formula & space group & case & functional & remark & largest local magnetic moment (spin contribution) [μ_B] & lab value \\
\hline
rhombohedral NiClI & No. 160 & - & MS2 & - & 1.512 & - \\
YAlN2 & R-3m & Hg substituting for Y, 1 in 7 & r2SCAN meta-GGA & - & 0.105 & - \\
orthorhombic B$_4$NP$_3$ & No. 25 & B$_{\mathrm{i}}^{×}$, supercell of 32 atoms & PBE+D3 & - & 0.414 & - \\
MnSb2F12 & P-1 & sheet, 1 layer & rVV10 & - & 4.145 & - \\
Al4Se3S & P3m1 & Cd substituting for Al (site 3 of 4), 1 in 16 & SCAN & - & 0.067 & - \\
hexagonal CuInO$_2$ & No. 194 & N$_{\mathrm{O}}$, 25% N doping & DFT (PBEsol) & - & 0.408 & - \\
orthorhombic GaAl$_5$AsP$_5$ & No. 25 & P$_{\mathrm{Al}}^{×}$ (next to 1 As and 3 P), supercell of 24 atoms & r2SCAN meta-GGA & - & 0.009 & - \\
ferroelectric LiNbO3 & R3c & Mo substituting for Nb, 1 in 8 & DFT (PBEsol) & doubtful & 0.607 & - \\
CaGe & - & (001) film, about 8 Å thick, with Gd for the outermost Ca & r2SCAN meta-GGA & - & 7.122 & - \\
rhombohedral MnBi$_2$Te$_4$ & No. 166 & - & DFT-LDA & - & 4.570 & ordered moment 4.04 μB (for Mn, 10 K, neutron powder diffraction) \\
rhombohedral HfSiC$_2$ & No. 160 & Nb$_{\mathrm{Hf}}$, ε$_{biaxial}$ = +2.25%, strain plane (0001) in the ordered-cell basis, doping level 1/7 & DFT (PBE) & - & 0.107 & - \\
L12 Fe$_3$Ge & - & (111) facet, 6.3-Å-thick slab & r2SCAN meta-GGA & - & 2.813 & - \\
monoclinic W$_2$MoS$_6$ & No. 8 & W$_{\mathrm{S}}^{×}$ (site 2 of 6), supercell of 36 atoms & rVV10 & doubtful & 1.118 & - \\
H$_2$MnO$_2$ & - & nanosheet & DFT-LDA & - & 4.825 & - \\
cubic CsKMnH$_6$ & No. 216 & (110) facet, 12.0-Å-thick slab & DFT (PBEsol) & - & 2.963 & - \\
rhombohedral SbNiO$_3$ & No. 146 & - & RPBE & - & 1.466 & - \\